[r2SCAN+D3(BJ)] Hf₂VS₂Se₄ in Cm, two-dimensional structure, number of layers: 2: calculated energy gap = 0.0 eV
[PBEsol] K₂ThAu₂Te₄ (potassium thorium gold telluride) in C2/m, (100) slab, 8.1 Å thick: calculated energy gap = 0.5 eV
[HSE06] intermetallic Ti₄Nb₂Mo (001) surface in P1̄, 12.1 Å thick: calculated energy gap = 0.0 eV
[HSE06] Sc₆SiSe₅ (010) surface in C2/m, 11.5 Å thick: calculated energy gap = 0.0 eV
[HSE06] Ba2SrGa in P4/mmm, (110) surface, 11.6 Å film: calculated energy gap = 0.0 eV
[r2SCAN] Ga₆Al₄As₃NP₆ in C2: calculated energy gap = 1.4 eV
[HSE06] AuInSn in F-43m: calculated energy gap = 0.0 eV
[GAM] intermetallic Pd₃AuIn (100) surface in Cmcm, 9.2 Å thick: calculated energy gap = 0.0 eV
[HSE06] intermetallic ScPtSn (110) surface in F4̄3m, 11.2 Å thick: calculated energy gap = 0.0 eV
[HSE06] InAlPAs (100) surface in Pmm2, 10.2 Å thick: calculated energy gap = 1.6 eV
[HSE06] Ag₂AlF₅ (silver aluminum fluoride) in Immm, (010) slab, 14.0 Å thick: calculated energy gap = 3.2 eV
[LDA] Co (0001) surface in P6/mmm, 6.4 Å thick: calculated energy gap = 0.0 eV; vs measured: bulk Co (P63/mmc): band gap = 0 eV (a metal, no gap)
[HISS+SOC] MgCu₂SnSe₄ (magnesium copper tin selenide) in Pmn2₁: calculated energy gap = 1.4 eV
[HISS] SrCaO₄ (strontium calcium oxide) in C2/m, (010) slab, 7.1 Å thick: calculated energy gap = 4.4 eV
[r2SCAN-L] W₃PN₂ in R32: calculated energy gap = 0.0 eV
[HISS+SOC] ZrMo₂SiC₄ in P3m1: calculated energy gap = 0.0 eV
[LDA (VWN)] cubic BaF₂: calculated energy gap = 6.4 eV; vs measured: band gap = 10.59 eV (fluorite, low temperature)
[LDA] VAlO₃ (vanadium aluminum oxide) in P2₁/m (remark: not the ground state): calculated energy gap = 0.0 eV
[HSE06] intermetallic PtNiCu₃ (010) surface in Imm2, 7.0 Å thick: calculated energy gap = 0.0 eV
[HSE06+D3(BJ)] SnS₂ (tin sulfide) in P4₂/nmc: calculated energy gap = 2.1 eV; vs measured: SnS2 (hexagonal, P-3m1): band gap = 2.22 eV (300 K)
[r2SCAN] intermetallic Co₃Pd₃Ni (112̄0) surface in R3m, 3.9 Å thick: calculated energy gap = 0.0 eV
[HSE06] Mn₃SnC (manganese tin carbide) in Cmcm (remark: doubtful: it relaxed to a cell whose proportions differ from the given one's by over 8%): calculated energy gap = 0.0 eV; vs measured: Mn3SnC (Pm-3m): band gap = 0 eV (a metal, no gap)
[HSE06] TiNbNi in Ima2, (010) surface, 6.1 Å film: calculated energy gap = 0.0 eV
[HSE06] α-Cu3V2O8 in P-1: calculated energy gap = 2.9 eV; vs measured: band gap = 2.18 eV (powder, diffuse reflectance)